First-principles data

PET-MAD-S 1.6 (machine-learned potential) run on Ba3Zr2S7 (space group I4/mmm, No. 139), -1.6% (001) biaxial strain finished: volume = 26.3 Å³/atom [experimental value: unstrained Ba3Zr2S7 (I4/mmm): volume = 26.55 Å³/atom (295 K, diffraction)]
PET-OMat-S (machine-learned potential) run on Y2VCrO6 (space group P4/mmm) finished: volume = 11.6 Å³/atom
PET-OMat-S (machine-learned potential) run on NbW2Mo (space group Pmmm, No. 47), -1% (001) biaxial strain finished: volume = 16.4 Å³/atom
DFT (PBEsol) run on gamma-TiAl (space group P4/mmm), +2% uniaxial strain along [100] finished: volume = 15.9 Å³/atom
DFT (PBE) run on TaTiC2 (space group P4/mmm) finished: volume = 10.8 Å³/atom
CHGNet 0.3.0+D3(BJ) (machine-learned potential) run on ordered In0.5Al0.5N (space group P3m1, No. 156), -1.5% uniaxial deformation along [0001] finished: volume = 13.0 Å³/atom
DFT (PBEsol) run on Ti3Al5 (space group Pmmm, No. 47), +3% (010) biaxial strain finished: volume = 16.2 Å³/atom
DFT (PBE) run on YSc3InN5 (space group Imm2, No. 44), under 15 GPa pressure finished: volume = 11.7 Å³/atom
PBE+D3(BJ) run on Mo3ReS4Se4 (space group P3m1), -1.5% biaxial strain in the (0001) plane finished: volume = 18.0 Å³/atom
DFT (PBEsol) run on ordered Hf0.5Zr0.5N (space group P-6m2, No. 187) finished: volume = 11.6 Å³/atom
DFT (r2SCAN) run on KLaSn2O6 (space group P4/mmm), +0.8% biaxial strain in the (001) plane finished: volume = 13.6 Å³/atom
DFT (PBEsol) run on TaNbO5 (space group C2/m, No. 12) finished: volume = 13.8 Å³/atom
PET-OMat-S (machine-learned potential) run on Mn3Co2PtGe6 (space group Cmmm, No. 65) finished: volume = 15.3 Å³/atom
DFT (r2SCAN) run on Sc3GaN4 (space group C2/c) finished: volume = 10.9 Å³/atom
Stillinger-Weber (force field) run on ordered Cd0.5Hg0.5Se (space group P-4m2, No. 115), +0.5% (001) biaxial strain finished: volume = 28.1 Å³/atom
EAM (force field) run on Fe8PtNi3 (space group P-3m1), +1.5% uniaxial strain along [0001] finished: volume = 11.8 Å³/atom